Li2Sr3 (P42/mnm): theory against experiment

Volume
- lab: 39.63 Å³/atom (diffraction)
- lab: 42.21 Å³/atom (293 K, diffraction)
- calculated, DFT-r2SCAN: 42.54 Å³/atom